{"compound": "α-quartz GeO2", "method": "GW (G₀W₀@PBE)", "computed energy gap [eV]": 5.97, "observed": "band gap = 6.6 eV (hexagonal, quartz type)"}
{"compound": "CuPt-ordered In0.5Ga0.5Sb", "space_group": "R3m", "method": "PBE", "ΔE_f [eV atom⁻¹]": -0.12}
{"compound": "galena (PbS)", "space_group": "Fm-3m", "method": "PBEsol", "Voigt-Reuss-Hill Poisson ratio ν_VRH": 0.268, "longitudinal sound velocity v_l (polycrystalline) [km s⁻¹]": 3.685, "speed of sound (shear waves, polycrystal) [km s⁻¹]": 2.076, "Debye temperature from elastic constants [K]": 232.8, "observed": "Poisson's ratio = 0.28 (300 K, ultrasonic pulse-echo), longitudinal speed of sound = 3.46 km/s (NaCl type), transverse speed of sound = 1840 m/s (cubic, 298 K), Debye temperature = 227 K (cubic, single crystal)"}
{"compound": "BiPb2NbO6", "space_group": "Amm2", "method": "PBEsol", "electron band mass [m_e]": 0.54}
{"compound": "YLaO3", "space_group": "P-3m1", "system": "(0001) biaxial strain, ε = -3%", "method": "PET-OMat-S (machine-learned potential)", "V/N [Å³ per atom]": 14.8}
{"compound": "Co2PdPt", "space_group": "P21/m", "method": "r²SCAN", "total magnetic moment per atom [μ_B/atom]": 1.14}
{"compound": "LuTaS2Se2", "system": "sheet, -0.5% biaxial strain in its plane", "method": "RPBE", "remark": "doubtful", "work function φ [eV]": 5.61}
{"compound": "GaInO3", "space_group": "R3c", "system": "(0001) biaxial strain, ε = -1.5%", "method": "PBEsol", "remark": "doubtful", "hole effective mass (harmonic mean over directions) [m_e]": 1.429}
{"compound": "delta′-NbN", "method": "r²SCAN", "lowest zone-center optical phonon frequency (negative if imaginary) [cm-1]": 174.6}
{"compound": "h-BN", "space_group": "P63/mmc", "system": "-1% biaxial strain in the (0001) plane", "method": "LDA", "V/N [Å³ per atom]": 8.6, "observed": "unstrained BN (P63/mmc): volume = 9.04 Å³/atom (diffraction)"}
{"compound": "TaAs", "space_group": "I41md", "method": "rev-vdW-DF2", "ΔE_f [eV atom⁻¹]": -0.50}
{"compound": "rock-salt CrN", "space_group": "Fm-3m", "method": "LDA (VWN)", "remark": "not the ground state", "total magnetic moment per atom [μ_B/atom]": 1.00}
{"compound": "YPSe2Te2", "space_group": "P-6m2", "method": "PET-MAD-S 1.6 (machine-learned potential)", "remark": "doubtful: it includes the strain energy of another functional's geometry", "ΔE_f [eV atom⁻¹]": -0.53}
{"compound": "Ta5Zr2C7", "space_group": "C2/m", "method": "MACE-MPA-0 (machine-learned potential)", "incompressibility [GPa]": 353}
{"compound": "hcp Ni", "space_group": "P63/mmc", "method": "WC", "density of states within about 0.2 eV of the Fermi energy [states/eV per atom]": 1.991, "spin polarization ratio near the Fermi energy [%]": -82.50, "largest on-site spin moment [μB]": 0.632, "observed": "Ni (fcc, Fm-3m): ordered moment = 0.6 μB (for Ni, 0 K, neutron diffraction)"}
{"compound": "hcp Mg", "space_group": "P63/mmc", "method": "rSCAN", "density of states within about 0.2 eV of the Fermi energy [states/eV per atom]": 0.337, "mean Fermi velocity ⟨v_F⟩ [10⁵ m/s]": 10.52}
{"compound": "NiAgSb2", "space_group": "P-3m1", "method": "PET-OMat-S (machine-learned potential)", "ΔE_f [eV atom⁻¹]": -0.12}
{"compound": "PbMg2", "space_group": "Fm-3m", "system": "uniaxial strain ε = +1.5% along [001]", "method": "PBEsol", "crystal density [g/cm3]": 5.301, "mean NN distance [Å]": 2.964, "shortest center-to-vertex distance in the Mg coordination polyhedron [Å]": 2.964, "distance from Mg to its farthest first-shell neighbor [Å]": 2.964, "average strain perpendicular to the loading direction [%]": -0.419, "observed": "unstrained PbMg2 (antifluorite, Fm-3m): density = 5.1 g/cm³"}
{"compound": "Cd2Co6CN", "space_group": "P4/mmm", "method": "PBE", "remark": "doubtful", "density of states within about 0.2 eV of the Fermi energy [states/eV per atom]": 1.030}
{"compound": "ReW3Se4Te4", "space_group": "P3m1", "method": "r²SCAN+rVV10", "total magnetic moment per atom [μ_B/atom]": 0.08}
{"compound": "SnAgNi2", "space_group": "Fm-3m", "system": "(110) biaxial strain, ε = +3.6%", "method": "PBEsol", "V/N [Å³ per atom]": 14.6}
{"compound": "SnMgO2", "space_group": "Pmm2", "system": "Pmm2 site ordering, fraction of unlike pairs = 75%", "method": "LDA", "ΔE_f [eV atom⁻¹]": -2.00}
{"compound": "wurtzite GaN", "system": "(0001) biaxial strain, ε = +3%", "method": "LDA", "strain energy [meV atom⁻¹]": 26.35, "direction-averaged in-plane stress σ_ip (positive for tension) [GPa]": 11.93}
{"compound": "RuTiCa2O6", "space_group": "Pmm2", "method": "PBEsol", "density of states within about 0.2 eV of the Fermi energy [states/eV per atom]": 0.331}